According to r²SCAN, trigonal Co5Pd4Ni in P3m1, No. 156 has a net magnetic moment μ of 1.16 μB per atom.

According to HSE06+D3(BJ), trigonal Ge3SSe3Te2 in P3m1, No. 156 has a density of states within about 0.2 eV of the Fermi energy of 0.336 states/eV per atom.

According to MS-B86bl, orthorhombic Hf3NbCN2 in Imm2, No. 44 (remark: doubtful: it includes the strain energy of another functional's geometry) has an E_form of -1.10 eV per atom.

According to HSE06, tetragonal Ti2MnPt2CuMg2 in P-4m2, No. 115 has a cell volume per atom of 14.6 A^3/atom.

According to r²SCAN, orthorhombic HfPdSi in Pnma, No. 62 (-3% biaxial strain in the (001) plane) has a cell volume per atom of 15.4 A^3/atom. Experiment gives unstrained HfPdSi (Pnma) a volume of 16.05 Å³/atom (diffraction).

According to BEEF-vdW, Y4AlP5 in I4/m (remark: doubtful: it includes the strain energy of another functional's geometry) has an E_form of -1.29 eV per atom.

According to HSE06, cubic HfSi in Fm-3m, No. 225 has a density of states within about 0.2 eV of the Fermi energy of 0.192 states/eV per atom and a mean carrier speed at the Fermi energy of 5.826 10⁵ m/s.

At the HSE06 level, Cs3MoO3F3 in R3 shows a theoretical E_g (direct) of 5.675 eV.

According to PBEsol, cubic Pt6GaSn in Fm-3m, No. 225 (at 12 GPa) has a cell volume per atom of 14.7 A^3/atom.

At the PET-MAD-S 1.6 (machine-learned potential) level, monoclinic Ba3Ag2Bi4 in C2/m, No. 12 (on the lattice of Ba3Ag2Sb4) (remark: doubtful: a control may not isolate what it is meant to, or may not be quite as described) shows a bulk modulus B_0 of 27 GPa.

According to rev-vdW-DF2, RbAuH2S2 in Pm (remark: doubtful) has a m_h* (harmonic average over directions) of 3.270 m_0.

At the MGGAC level, fcc Xe shows a m_h* (harmonic average over directions) of 1.668 m_0.

At the PBEsol level, hexagonal MnNi5 in P-62m, No. 189 shows a net magnetic moment μ of 0.96 μB per atom.

At the HSE06 level, GdAu2Mg in Fm-3m (on the lattice of GdAu2Li) shows a net magnetic moment μ of 1.88 μB per atom.

According to PBEsol, trigonal Ge3Si2C in P3m1, No. 156 (at 8 GPa) has a density of states within about 0.4 eV of the Fermi energy of 0.160 states/eV per atom.

At the r²SCAN level, ZrPo in P63/mmc (+1% uniaxial strain along [1-100]) shows a theoretical VBM–CBM gap of 0.00 eV.

At the BLYP level, Ti4ZnRh in P4/nmm shows a density of states within about 0.4 eV of the Fermi energy of 0.800 states/eV per atom.

According to HSE06+D3, monoclinic CdSbO2F in P21/m, No. 11 (+2% uniaxial strain along [010]) has a cell volume per atom of 15.6 A^3/atom.

At the SevenNet-l3i5 (machine-learned potential) level, Ag7Co2Sn2Sb in P-3m1 (at 12 GPa) shows a cell volume per atom of 16.4 A^3/atom.

At the PBEsol level, orthorhombic Sc2CrAuC in Cmmm, No. 65 (spins up-up-down) shows a cell volume per atom of 15.3 A^3/atom.

At the PET-MAD-S 1.6 (machine-learned potential) level, monoclinic MgAgInTe3 in Cm, No. 8 shows a G_H of 10.91 GPa, a Young's modulus (Voigt–Reuss–Hill average) of 29.89 GPa, a Hill-averaged Poisson ratio of 0.370, an isotropic aggregate V_P of 3.203 km s⁻¹, a transverse wave speed c_T in a polycrystalline solid of 1.456 km s⁻¹ and a θ_D from elastic constants of 151.0 K.

At the HSE06 level, monoclinic SrSi4O9 in C2, No. 5 shows a bulk modulus B_0 of 155 GPa.

At the SevenNet-l3i5+D3(BJ) (machine-learned potential) level, trigonal La2CI2 in P-3m1, No. 164 shows a C44 of 6.66 GPa and a Hill-averaged Poisson ratio of 0.301.

According to PET-OMat-S (machine-learned potential), orthorhombic CoPdZrSi2 in F222, No. 22 has a cell volume per atom of 14.8 A^3/atom.

According to optPBE-vdW, tetragonal MgRuCo2C in P4/mmm, No. 123 has a density of states within about 0.2 eV of the Fermi energy of 0.983 states/eV per atom, a spin polarisation in the vicinity of the Fermi level of -2.60 % and a largest local magnetic moment (spin contribution) of 0.330 μB.

According to HSE12+SOC, HfNb3In2 in P1 has a density of states within about 0.4 eV of the Fermi energy of 0.495 states/eV per atom.

According to MS-PBEl, tetragonal FeSi5 in I4/mcm, No. 140 (-2% biaxial strain in the (001) plane) has a cell volume per atom of 12.6 A^3/atom.

At the HSE06 level, orthorhombic Ba2MnS3 in Pnma, No. 62 (on the lattice of Ba2ZnS3) shows a theoretical VBM–CBM gap of 2.20 eV.

At the r2SCAN+SOC level, trigonal Rh2In2Sn in P-3m1, No. 164 shows an E_form of -0.48 eV per atom.

At the PBEsol level, monoclinic Cs2HfF4Br2 in C2/m, No. 12 shows a theoretical density of 4.565 g cm⁻³, an average nearest-neighbor distance ⟨d_NN⟩ of 2.354 Å, a lattice parameter a of 14.07 Å, a b lattice parameter of 6.367 Å, a c lattice constant of 5.527 Å and an interaxial angle β in the conventional cell of 92.24 degrees.

At the r²SCAN level, rhombohedral Ti2GaC in R3m, No. 160 (+2% uniaxial strain along [1-100]) shows a density of states within about 0.2 eV of the Fermi energy of 0.295 states/eV per atom, a mean carrier speed at the Fermi energy of 4.762 10⁵ m/s, a total energy per atom referenced to zero strain of 4.968 meV/atom and a uniaxial normal stress (compression negative) of 5.695 GPa.

According to HSE06, tetragonal HfFePd6 in P4/mmm, No. 123 has a theoretical VBM–CBM gap of 0.00 eV.